Computed values

When ordered Zr0.5Ti0.5H (Pm) ((001)-plane biaxial strain: +1.5%) is calculated with PBEsol, the electronic density of states near the Fermi level (within about 0.4 eV) is 0.655 states/eV per atom.
We ran PBE on CSi3 (R3m) and found that its incompressibility is 95 GPa.
When Ge7SSe3Te3 (Cm) is calculated with r²SCAN (remark: doubtful), the hole conductivity effective mass (directional harmonic mean) is 0.185 m₀.
When B12PbGe (P4/mmm) is calculated with HSE06, the calculated smallest direct gap is 0.969 eV.
When CsH2SbO4 (P2_1) is calculated with PBE, the G_Hill is 6.61 GPa, the modulus of elasticity (Hill average) is 17.34 GPa, the Poisson's ratio from the Hill-averaged bulk and shear moduli is 0.311, the longitudinal wave velocity of the polycrystalline aggregate is 2.593 km/s and the transverse sound velocity vt of the polycrystalline aggregate is 1.358 km/s.
When ordered PbZr0.5Ti0.5O3 (Amm2) ((001)-plane biaxial strain: +1.5%) is calculated with PBE (remark: doubtful), the electron effective mass is 0.30 m₀.
We ran rVV10 on PtSeTe (P3m1) and found that its electronic density of states near the Fermi level (within about 0.2 eV) is 0.350 states/eV per atom and its ⟨vF⟩ is 4.861 10⁵ m/s.
When Cu2CaO2 (I4_1/amd) is calculated with LDA, the mean atomic volume is 12.2 Å³/atom.
We ran PBEsol on kagome Sn6Mn6Lu (↑↓↑↓ spin stacking of (0001) planes) and found that its calculated energy gap is 0.00 eV.
We ran SevenNet-0 (machine-learned potential) on TaLi2SbO6 (R3) ((11-20)-plane biaxial strain: +2.4%) and found that its strain-induced change in total energy is 10.57 meV/atom and its mean biaxial stress (tension positive) is 6.318 GPa.
When Fe3NiN (Pm-3m) is calculated with WC, the magnetic moment per atom is 1.57 μB per atom. Experimentally, it has a saturation moment per atom of 1.44 μB.
When La3GeN3O2 (Fmm2) is calculated with PBEsol, the mean atomic volume is 14.4 Å³/atom.
We ran CHGNet 0.3.0 (machine-learned potential) on ordered Si0.5Sn0.5 (P3m1) and found that its mean atomic volume is 27.7 Å³/atom.
We ran PET-MAD-S 1.6 (machine-learned potential) on ordered Sb0.5P1.5Al (P3m1) and found that its elastic stiffness constant C11 is 108.7 GPa, its elastic stiffness constant C12 is 46.94 GPa, its elastic stiffness constant C13 is 25.62 GPa, its elastic stiffness constant C33 is 98.25 GPa and its elastic stiffness constant C44 is -32.87 GPa.
When Co3Ti3Si2Ge (P-6) ((0001)-plane biaxial strain: -2%) is calculated with CHGNet 0.3.0 (machine-learned potential), the strain-induced change in total energy is 5.584 meV/atom and the mean biaxial stress (tension positive) is -3.419 GPa.
When MoCrTe6 (Fm-3m) is calculated with LDA, the electronic density of states near the Fermi level (within about 0.2 eV) is 1.377 states/eV per atom, the spin polarization around the Fermi energy is 25.07 % and the largest local spin magnetic moment μ_spin is 2.501 μB.
We ran r²SCAN on ordered GeS0.5Se0.5 (Pmn2_1) ((010)-plane biaxial strain: +3%) and found that its calculated energy gap is 1.39 eV. In experiments on unstrained GeS0.5Se0.5 (alloy, Pnma), the band gap is 1.38 eV (polarised absorption and photoreflectance).
We ran LDA on a freestanding sheet of TaHfS2Te2 (under an in-plane biaxial strain of +1%) and found that its electronic density of states near the Fermi level (within about 0.2 eV) is 0.523 states/eV per atom, its strain-induced change in total energy is 1.496 meV/atom and its average in-plane stress (tensile positive) is 0.781 N/m.
When Cd2EuAs2 (P-3m1) (fixed BaCd2As2 cell) is calculated with PBEsol, the magnetic moment per atom is 1.39 μB per atom. In experiments on unstrained Cd2EuAs2 (trigonal layered, P-3m1), the saturation moment per atom is 1.42 μB (in a saturating field, 2 K, SQUID magnetisation).
When PdNi3Ge2Si2 (Pm) (+1% biaxial strain in the (001) plane) is calculated with PBE, the maximum distance from Ge to its first-shell neighbors is 2.798 Å and the lattice strain perpendicular to the (001) planes is -1.203 %.
We ran r²SCAN on Na2Cu4S3 (C2/m) (+1.2% biaxial strain in the (010) plane) and found that its maximum distance from Cu to its first-shell neighbors is 2.784 Å and its lattice strain perpendicular to the (010) planes is -0.700 %.
When Mn2ZnTe3 (P-3m1) (-1.5% uniaxial strain along [0001]) is calculated with PBEsol, the electronic density of states near the Fermi level (within about 0.2 eV) is 0.510 states/eV per atom, the spin polarization around the Fermi energy is -2.80 % and the largest local spin magnetic moment μ_spin is 3.651 μB.
We ran PET-OMAD-S (machine-learned potential) on Zn4SSe2Te (C2/m) and found that its G_Hill is 33.95 GPa, its modulus of elasticity (Hill average) is 87.31 GPa, its Poisson's ratio from the Hill-averaged bulk and shear moduli is 0.286, its longitudinal wave velocity of the polycrystalline aggregate is 4.226 km/s, its transverse sound velocity vt of the polycrystalline aggregate is 2.314 km/s and its elastic Debye temperature θD is 288.1 K.
When rutile SnO2 (pressurized to 5 GPa) is calculated with PET-OMat-S (machine-learned potential), the mean atomic volume is 12.3 Å³/atom. When SnO2 (P42/mnm) at ambient pressure is measured, the volume is 11.91 Å³/atom (diffraction).
When PtRu4 (P-3m1) is calculated with LAK, the electronic density of states near the Fermi level (within about 0.2 eV) is 0.943 states/eV per atom.
When Al2Ga3InN6 (P3m1) ((0001)-plane biaxial strain: +0.75%) is calculated with PBE, the mean atomic volume is 12.2 Å³/atom.
We ran RPBE on hexagonal NiS (initially P63mc) (remark: doubtful: it includes the strain energy of another functional's geometry) and found that its formation energy from the elements is -0.18 eV atom⁻¹. Measurements on it find a formation enthalpy of -92.8 kJ/mol (NiAs type, 298 K).
We ran PBEsol on ScLiO2 (R-3m) (remark: doubtful) and found that its electron effective mass is 0.96 m₀.
When Al4PAs2Sb (Pm) is calculated with PET-MAD-S 1.6 (machine-learned potential), the incompressibility is 65 GPa.
We ran LDA on VNb3Se8 (P3m1) and found that its magnetic moment per atom is 0.06 μB per atom.
When ordered Na0.5Li0.5NbO3 (R3) (under +4.5% shear between [0001] and [11-20]) is calculated with PBE, the strain-induced change in total energy is 1.531 meV/atom and the shear stress is 0.885 GPa.
When ordered W0.5Mo0.5SeTe (P-6m2) ((0001)-plane biaxial strain: +0.75%) is calculated with r²SCAN+D3(BJ), the cell parameter a is 3.441 Å, the unit cell dimension c is 13.51 Å, the volumetric mass density is 8.303 g cm⁻³, the avg. NN distance rNN is 2.633 Å, the shortest Se nearest-neighbour distance is 2.560 Å and the maximum distance from Se to its first-shell neighbors is 2.560 Å.